First-principles data

| Compound | Symmetry | System | Theory | Result | measured |
|---|---|---|---|---|---|
| MgPbF4 | Pmn21 | - | rev-vdW-DF2 | density 6.503 g/cm^3; nearest-neighbor distance averaged over all atoms 2.124 Å; lattice constant a 3.786 Å; lattice parameter b 6.082 Å; cell parameter along the c axis 6.821 Å; ⟨d⟩ from the Pb site to its 4 NNs 2.472 Å | - |
| Ti₂TaC₂Si | No. 186 | - | PBE | density 7.389 g/cm^3; nearest-neighbor distance averaged over all atoms 2.235 Å; lattice constant a 3.093 Å; cell parameter along the c axis 17.84 Å; ⟨d⟩ from the Ta site to its 3 NNs 2.167 Å | - |
| CSi₂ | No. 156 | - | PBEsol | density 2.959 g/cm^3; nearest-neighbor distance averaged over all atoms 1.951 Å; lattice constant a 3.167 Å; cell parameter along the c axis 17.62 Å; ⟨d⟩ from the C site to its 4 NNs 1.886 Å | - |
| Al₃InN₄ | No. 221 | -2% [110] uniaxial strain | LDA | density 5.615 g/cm^3; nearest-neighbor distance averaged over all atoms 2.090 Å; d_min(In–first shell) 2.090 Å; longest In bond length in the first coordination shell 2.130 Å; average lateral strain 0.412 % | - |
| Cs₂HfVBr₆ | No. 164 | - | PBEsol | density 5.393 g/cm^3; nearest-neighbor distance averaged over all atoms 2.838 Å; lattice constant a 7.768 Å; cell parameter along the c axis 5.743 Å; ⟨d⟩ from the V site to its 8 NNs 2.691 Å | - |
| PbAs2O2Te2 | R-3m | - | rVV10 | density 6.924 g/cm^3; nearest-neighbor distance averaged over all atoms 2.623 Å; lattice constant a 3.810 Å; cell parameter along the c axis 36.87 Å; ⟨d⟩ from the O site to its 6 NNs 2.593 Å | - |
| rock-salt cesium chloride | No. 225 | - | PBE | density 3.157 g/cm^3; nearest-neighbor distance averaged over all atoms 3.538 Å; lattice constant a 7.076 Å; ⟨d⟩ from the Cs site to its 6 NNs 3.538 Å | density 3.23 g/cm³ (halite type, high-temperature phase), a = 7.1 Å (rock-salt, high-temperature phase, above 445 C) |
| cubic perovskite KMgF3 | Pm-3m | - | PBE | density 3.006 g/cm^3; nearest-neighbor distance averaged over all atoms 2.194 Å; lattice constant a 4.051 Å; ⟨d⟩ from the Mg site to its 6 NNs 2.026 Å | density 3.2 g/cm³, a = 3.989 Å (cubic perovskite) |
| cubic Laves phase HfNi₂ | - | - | PBEsol | density 12.37 g/cm^3; nearest-neighbor distance averaged over all atoms 2.552 Å; lattice constant a 6.825 Å; ⟨d⟩ from the Ni site to its 6 NNs 2.413 Å | a = 6.906 Å (diffraction) |
| SrBaZr₂O₆ | No. 38 | - | PBE | density 5.630 g/cm^3; nearest-neighbor distance averaged over all atoms 2.235 Å; lattice constant a 8.398 Å; lattice parameter b 5.940 Å; cell parameter along the c axis 5.953 Å; ⟨d⟩ from the Zr site to its 6 NNs 2.102 Å | - |
| silicon carbide | No. 194 | - | r2SCAN | density 4.006 g/cm^3; nearest-neighbor distance averaged over all atoms 2.025 Å; lattice constant a 2.857 Å; cell parameter along the c axis 4.702 Å; minimum Si–neighbor distance d_min 2.025 Å | SiC (phase not stated): density 3.21 g/cm³ (300 K) |
| LaAsTe3 | P21/m | - | PBE | density 6.348 g/cm^3; nearest-neighbor distance averaged over all atoms 2.769 Å; lattice constant a 6.036 Å; lattice parameter b 7.300 Å; cell parameter along the c axis 7.281 Å; conventional unit cell angle β 103.4 ° | - |
| CaSeO4 | Cmcm | - | r2SCAN | density 3.635 g/cm^3; nearest-neighbor distance averaged over all atoms 1.759 Å; lattice constant a 7.232 Å; lattice parameter b 6.425 Å; cell parameter along the c axis 7.197 Å; ⟨d⟩ from the Se site to its 4 NNs 1.643 Å | CaSeO4 (tetragonal, I41/a): density 3.93 g/cm³ |
| PbSi₄C₅ | No. 156 | - | PBE | density 5.262 g/cm^3; nearest-neighbor distance averaged over all atoms 1.918 Å; lattice constant a 3.219 Å; cell parameter along the c axis 13.35 Å; ⟨d⟩ from the Pb site to its 4 NNs 2.184 Å | - |
| Ga₃AlNAs₃ | No. 8 | - | PBE | density 4.890 g/cm^3; nearest-neighbor distance averaged over all atoms 2.215 Å; lattice constant a 12.69 Å; lattice parameter b 3.878 Å; cell parameter along the c axis 6.676 Å; conventional unit cell angle β 100.8 ° | - |
| Sn7C | P-43m | - | PBE | density 5.683 g/cm^3; nearest-neighbor distance averaged over all atoms 2.529 Å; lattice constant a 6.269 Å; mean distance between the Sn site and its first-shell neighbors 2.732 Å | - |
| NbSeS | No. 187 | - | PBE+D3(BJ) | density 5.651 g/cm^3; nearest-neighbor distance averaged over all atoms 2.519 Å; lattice constant a 3.368 Å; cell parameter along the c axis 24.40 Å; ⟨d⟩ from the Nb site to its 6 NNs 2.532 Å | - |
| BaTaO3 | Pm-3m | -3% biaxial strain in the (001) plane | PBEsol | density 9.332 g/cm^3; nearest-neighbor distance averaged over all atoms 2.164 Å; d_min(Ta–first shell) 1.980 Å; longest Ta bond length in the first coordination shell 2.078 Å; lattice strain Δd/d_0 of the (001) planes 1.780 % | - |
| B2 AlIr | No. 221 | - | r2SCAN | density 13.56 g/cm^3; nearest-neighbor distance averaged over all atoms 2.593 Å; lattice constant a 2.994 Å; ⟨d⟩ from the Al site to its 8 NNs 2.593 Å | density 13.709 g/cm³ (X-ray), a = 2.987 Å |
| MgZnO₂ | No. 166 | - | PBE | density 5.110 g/cm^3; nearest-neighbor distance averaged over all atoms 2.135 Å; lattice constant a 3.042 Å; cell parameter along the c axis 14.81 Å; minimum Zn–neighbor distance d_min 2.168 Å | - |
| SnHf₂SiO₈ | No. 35 | - | PBEsol | density 7.836 g/cm^3; nearest-neighbor distance averaged over all atoms 1.916 Å; lattice constant a 6.555 Å; lattice parameter b 6.607 Å; cell parameter along the c axis 6.183 Å; ⟨d⟩ from the Hf site to its 6 NNs 2.076 Å | - |
| cubic perovskite PbMoO₃ | No. 221 | - | PBEsol | density 9.286 g/cm^3; nearest-neighbor distance averaged over all atoms 2.152 Å; lattice constant a 3.975 Å; ⟨d⟩ from the Pb site to its 12 NNs 2.811 Å | a = 3.999 Å (neutron powder diffraction at room temperature) |
| Ge₂BiSbSe₅ | No. 8 | - | PBEsol | density 6.248 g/cm^3; nearest-neighbor distance averaged over all atoms 2.673 Å; lattice constant a 12.67 Å; lattice parameter b 5.683 Å; cell parameter along the c axis 8.944 Å; conventional unit cell angle β 134.0 ° | - |
| Ge₃SSeTe | No. 156 | - | r2SCAN | density 5.244 g/cm^3; nearest-neighbor distance averaged over all atoms 2.654 Å; lattice constant a 3.964 Å; cell parameter along the c axis 10.62 Å; ⟨d⟩ from the Ge site to its 6 NNs 2.916 Å | - |
| W₂Ta₂Ge₃Si₅ | No. 6 | - | r2SCAN | density 10.35 g/cm^3; nearest-neighbor distance averaged over all atoms 2.642 Å; lattice constant a 4.662 Å; lattice parameter b 4.645 Å; cell parameter along the c axis 8.063 Å; conventional unit cell angle β 90.26 ° | - |
| B1-molybdenum mononitride | No. 225 | - | PBEsol | density 9.222 g/cm^3; nearest-neighbor distance averaged over all atoms 2.147 Å; lattice constant a 4.294 Å; minimum Mo–neighbor distance d_min 2.147 Å | MoN (B1 (rock-salt), Fm-3m): a = 4.21 Å (polycrystalline sputtered film, stoichiometric, X-ray diffraction); MoN (hexagonal): density 9.2 g/cm³ (298 K) |
| FePtNi₂ | No. 25 | - | PBE | density 12.21 g/cm^3; nearest-neighbor distance averaged over all atoms 2.544 Å; lattice constant a 3.662 Å; lattice parameter b 3.716 Å; cell parameter along the c axis 7.360 Å; ⟨d⟩ from the Pt site to its 12 NNs 2.643 Å | - |
| ScAl₂BN₄ | No. 8 | - | PBE+D3(BJ) | density 3.792 g/cm^3; nearest-neighbor distance averaged over all atoms 1.764 Å; lattice constant a 10.74 Å; lattice parameter b 2.904 Å; cell parameter along the c axis 4.663 Å; conventional unit cell angle β 93.54 ° | - |
| SnPbS₂ | No. 227 | - | PBEsol | density 6.574 g/cm^3; nearest-neighbor distance averaged over all atoms 2.893 Å; lattice constant a 11.64 Å | SnPbS2 (teallite, Pnma): density 6.36 g/cm³ (measured specific gravity) |
| CO2 | Fd-3m | - | LDA | density 2.372 g/cm^3; nearest-neighbor distance averaged over all atoms 1.357 Å; lattice constant a 6.270 Å; ⟨d⟩ from the C site to its 4 NNs 1.357 Å | CO2 (solid, Pa-3): density 1.563 g/cm³ (dry ice) |
| zinc-blende SnGe | - | - | PBE | density 5.296 g/cm^3; nearest-neighbor distance averaged over all atoms 2.691 Å; lattice constant a 6.214 Å; ⟨d⟩ from the Sn site to its 4 NNs 2.691 Å | - |
| BaCoS₂ | No. 129 | - | PBEsol | density 5.352 g/cm^3; nearest-neighbor distance averaged over all atoms 2.450 Å; lattice constant a 4.299 Å; cell parameter along the c axis 8.741 Å; ⟨d⟩ from the Co site to its 5 NNs 2.269 Å | a = 4.568, c = 8.942 Å (diffraction) |